* MnCl2 (space group C2/m, #12): r2SCAN+rVV10 largest atomic spin magnetic moment 4.513 Bohr magnetons
* Nb, under 8 GPa pressure: GGA-PBEsol atomic volume 17 A^3/atom [experimental value: Nb (Im-3m) at ambient pressure: volume 18.56 Å³/atom (diffraction)]
* cubic perovskite CdCsBr3: MS2 atomic volume 34 A^3/atom [experimental value: volume 30.28 Å³/atom (diffraction)]
* GeSi3C4 (space group R3m), at 15 GPa: GFN1-xTB (tight binding) average DOS within approximately ±0.2 eV of the Fermi level 0.104 states/eV per atom
* PbHgSSe (space group R3m, #160): revPBE (remark: doubtful: it includes the strain energy of another functional's geometry) formation energy -0.4 eV/atom
* Ti5Hf3N8 (space group Pmmm, #47): SevenNet-l3i5 (machine-learned potential) formation energy -1.8 eV/atom
* MoTi3CN3 (space group Amm2, #38), -3% equibiaxial strain in (001), other strain components zero: r²SCAN calculated energy gap 0.0 eV
* VTi2Hf2N5 (space group R-3m, #166), uniaxial strain ε = -1.5% along [11-20]: GGA-PBE atomic volume 10 A^3/atom
* antiperovskite InLa3N: SevenNet-l3i5 (machine-learned potential) (remark: without LO-TO splitting) highest-frequency Γ mode without LO–TO splitting 150 cm⁻¹
* ZnMgO2 (space group R3m, #160), ε_biax = +2.4% in the (0001) plane: GW (G0W0 from PBE) calculated energy gap 3.3 eV [experimental value: Mg0.5Zn0.5O (alloy): band gap 4.5 eV (film, metastable solid solution)]
* Bi3TeSe2 (space group P-3m1, #164): PET-OMat-S+D3(BJ) (machine-learned potential) lowest optical phonon frequency at Γ (imaginary shown as negative) 19.00 cm⁻¹
* CuCo (space group C2/m, #12), uniaxial strain ε = +1.6% along [100]: GGA-PBE atomic volume 12 A^3/atom
* Ta2O5 (space group Pmm2, #25), uniaxial strain ε = -0.5% along [001]: r²SCAN direction-averaged hole mass mh (harmonic mean) 1.803 m_0, E(ε) − E(0) 0.346 meV atom⁻¹, tension-positive uniaxial stress -1.682 GPa
* Al2TeSe (space group P-6m2): r2SCAN+D3(BJ) calculated lowest direct band-gap energy E_dir 1.679 eV
* Na3SbSeS3 (space group R3m, #160), ε_biax = -0.75% in the (0001) plane: mBJ calculated energy gap 2.6 eV
* Ga3PAs2 (space group Cc, #9): GFN1-xTB (tight binding) relative energy E_rel (reference: Imm2 ordering) -0.204 meV atom⁻¹
* HfZr3 (space group P63/mmc), -1.6% biaxial strain in the (0001) plane: GGA-PBEsol (remark: doubtful) E(ε) − E(0) 6.149 meV atom⁻¹
* AlAs: AM05 calculated lowest direct band-gap energy E_dir 1.942 eV [experimental value: smallest direct gap 3.02 eV (zincblende, 300 K)]
* 3R-CaSi2, +2.4% equibiaxial strain in (0001), other strain components zero: PW91 average DOS within approximately ±0.2 eV of the Fermi level 0.235 states/eV per atom, ⟨vF⟩ 4.105 10⁵ m/s
* LaCeH4 (space group R-3m, #166): GGA-PBE average DOS within approximately ±0.2 eV of the Fermi level 1.236 states/eV per atom, spin polarization around the Fermi energy 69.15 %, largest atomic spin magnetic moment 0.774 Bohr magnetons
* SnSi2O6 (space group C2, #5), uniaxial strain ε = +1.5% along [100]: HSE calculated energy gap 5.2 eV
* Cr2SiO4 (space group Fddd, #70), uniaxial strain ε = +1.5% along [001]: GGA-PBE cell length a 5.709 Å, lattice constant b 9.889 Å, c-axis lattice parameter 11.24 Å, density 4.106 g cm⁻³, mean NN distance 1.752 Å, smallest first-neighbour distance of silicon 1.649 Å [experimental value: Cr2SiO4 (Fddd): a = 5.701, b = 9.585, c = 11.165 Å (diffraction, on the paper's own axes)]
* Mg2AsBr (space group R3m, #160), under 4 GPa pressure: HSE06@PBE calculated lowest direct band-gap energy E_dir 0.958 eV
* La2MgS4 (space group Fd-3m, #227): HSE06@PBE calculated lowest direct band-gap energy E_dir 2.633 eV